Within PBEsol, rhombohedral tin lead germanide Sn2Pb3Ge5 [R3m] is found to have a density of states at the Fermi level of 0.130 states/eV per atom.

Experimentally, CsMnI3 (P63/mmc) has an ordered moment of 3.7 μB (for Mn, at a low temperature, by neutron scattering). Within LDA, hexagonal cesium manganese triiodide [P6_3/mmc] is found to have a maximum local spin moment of 4.694 μB.